Computed values

| crystal | symmetry | case | experimental value | functional | remark | vacuum work function [eV] |
|---|---|---|---|---|---|---|
| ZnGa2S4 | - | Al substituting for Zn in a sheet, 1 in 4 | - | PBE+D3 | - | 3.44 |
| MoSi2-type Ti$_2$Zn (001) | I4/mmm | 10.7 Å slab | - | r²SCAN | - | 3.96 |
| Y$_2$Pd$_2$Pb (100) | P4/mbm | 11.6 Å slab | - | vdW-DF-cx | - | 2.71 |
| CrAlB$_3$ (010) | Cm | 8.8 Å slab | - | PBE | doubtful | 4.33 |
| TiOBr | Pmmn | sheet, 2 layers | - | vdW-DF-cx | - | 4.71 |
| orthorhombic Ca$_2$Sn (001) | - | 14.4 Å slab | - | PBE+D3(BJ) | - | 3.20 |
| MoPt2-type VNi$_2$ (100) | - | 3.8 Å slab | - | LDA | - | 4.69 |
| NiCu$_2$ (111) | Fm$\bar{3}$m | 6.3 Å slab | - | PBE | doubtful | 4.52 |
| WMoN2 | Pmm2 | (110) surface, 7.0 Å film | - | r²SCAN | - | 3.79 |
| TiGeSi (001) | C2/c | 10.8 Å slab | - | PBEsol | - | 3.97 |
| HfSeTe | - | Sb atom occupying a Se lattice site (SbSe) in a sheet, dopant: Sb, 14.3% | - | LDA | doubtful | 5.26 |
| 2H-TaS2 | P63/mmc | sheet, 2 layers | TaS2 (P63/mmc): work function = 5.6 eV | WC | - | 6.00 |
| CuZn | R-3m | (11-20) surface, 3.9 Å film | - | r²SCAN | - | 3.98 |
| ZrMoIr2Si2 | Pmc21 | (010) surface, 14.5 Å film | - | LDA | - | 4.09 |
| InBiPBr | - | S substituting for Br in a sheet, under +2% of biaxial strain in its plane, 25% S | - | revTPSS | doubtful | 5.21 |
| TiNbRu2 | Fm-3m | (110) surface, 6.6 Å film | - | LDA | - | 4.80 |
| FeCo$_2$ | - | slab cut parallel to the (0001) plane, ~12 Å slab cut parallel to the {111} planes of the cubic parent structure | - | PBE | - | 4.92 |
| TaSe2 | P63/mmc | sheet, 2 layers | TaSe2 (P63/mmc): work function = 5.5 eV (film, 4 layers, in-situ ultraviolet photoemission) | optB88-vdW | - | 5.60 |
| Cr | - | slab cut parallel to the (001) plane, approximately 10 Å thick | - | PBEsol | doubtful | 4.12 |
| TaGe$_2$ | - | slab cut parallel to the (0001) plane, ≈9 Å thick, Ge → As substitution at the outermost Ge sites | - | PBE | - | 4.51 |
| HfZrTaSe$_6$ | - | Sb atom occupying a Se lattice site (SbSe) (next to 2 Ta and 1 Zr) in a sheet, sublattice concentration 1/18 | - | PBEsol | - | 4.97 |
| Au5CuSn6 | P-3m1 | (10-10) surface, 11.2 Å film | - | vdW-DF-C09 | - | 4.31 |
| rock-salt HfN (001) | Fm$\bar{3}$m | 6.8 Å slab | HfN (Fm-3m): work function = 3.7 eV | PBE | - | 2.31 |
| Be$_3$ZnO$_4$ | - | slab cut parallel to the (010) plane, thickness: approx. 10 Å, indexing: ordered cell, substitution: Se for outermost O | - | PBEsol | doubtful | 5.04 |